When orthorhombic Mg7VO8 (Pmmm, No. 47) is calculated with r2SCAN+U, the heat of formation is -2.9 eV/atom. When tetragonal LaAl2 (P42/mmc, No. 131) is calculated with r2SCAN, the heat of formation is -0.5 eV/atom. Experiment gives LaAl2 (Fd-3m) a formation enthalpy of -36 kcal/mol (298 K). We ran r2SCAN on trigonal Sc(IO3)(SeO4) (P3, No. 143) and found that its mean atomic volume is 16 A^3/atom. We ran r2SCAN on orthorhombic LiMgCr6GaC3 (Ama2, No. 40) and found that its density is 5.09 g/cc, its energy relative to competing phases is 115 meV/atom, its cohesive energy of the solid is 4.11 eV/atom and its electronic DOS g(EF) is 0.44 per eV per atom. When tetragonal MnGa3As4 (I-42m, No. 121) is calculated with r2SCAN, the largest site-resolved magnetic moment is 3.88 Bohr magnetons, the μ_0M_s is 0.25 T, the Fermi-level spin polarization magnitude is 100 % and the E(lowest non-FM order) − E(FM) is 33 meV per magnetic atom. When tetragonal FeRh2 (I4/mmm, No. 139) is calculated with r2SCAN, the bulk modulus B is 227 GPa. We ran r2SCAN on a (10-14)-oriented surface of rhombohedral LiTi2(PO4)3 and found that its E_surf is 0.8 J/m2. We ran r2SCAN on tetragonal Sc4Co2Pd5Sn4 (P-42m, No. 111) and found that its G-modulus is 48 GPa and its E is 127 GPa. We ran r2SCAN+rVV10 on triclinic Cs12TiPb5Sn3S4 (P1, No. 1) and found that its heat of formation is -0.8 eV/atom. When VWCr2 (Pmma) is calculated with r2SCAN, the density is 10.09 g/cc, the energy relative to competing phases is 21 meV/atom, the cohesive energy of the solid is 4.92 eV/atom and the electronic DOS g(EF) is 0.44 per eV per atom. When trigonal NiS (P-3m1, No. 164) (ISPIN = 1) is calculated with r2SCAN+rVV10, the mean atomic volume is 16 A^3/atom. Experimentally, NiS (R3m) has a volume of 14.02 Å³/atom (diffraction). When ZnSi3P2 (I-4) is calculated with LAK, the density is 2.95 g/cc and the energy relative to competing phases is 13 meV/atom. We ran r2SCAN on a (100)-oriented surface of tetragonal CeAgSe2 (I41md, No. 109) and found that its E_surf is 0.3 J/m2. We ran r2SCAN+rVV10 on MoO2 (P21/c) and found that its density is 6.30 g/cc and its cohesive energy of the solid is 5.95 eV/atom. In experiments on MoO2 (monoclinic, P21/c), the density is 6.34 g/cm³ and the cohesive energy is 5.9898 eV per atom (0 K). We ran r2SCAN+rVV10 on orthorhombic Ir2B (Pmmn, No. 59) (ISPIN = 1) and found that its mean atomic volume is 12 A^3/atom. We ran r2SCAN+rVV10 on trigonal Pt2In2Te5 (P-3, No. 147) and found that its density is 7.79 g/cc, its energy relative to competing phases is 42 meV/atom, its cohesive energy of the solid is 3.75 eV/atom and its electronic DOS g(EF) is 0.25 per eV per atom.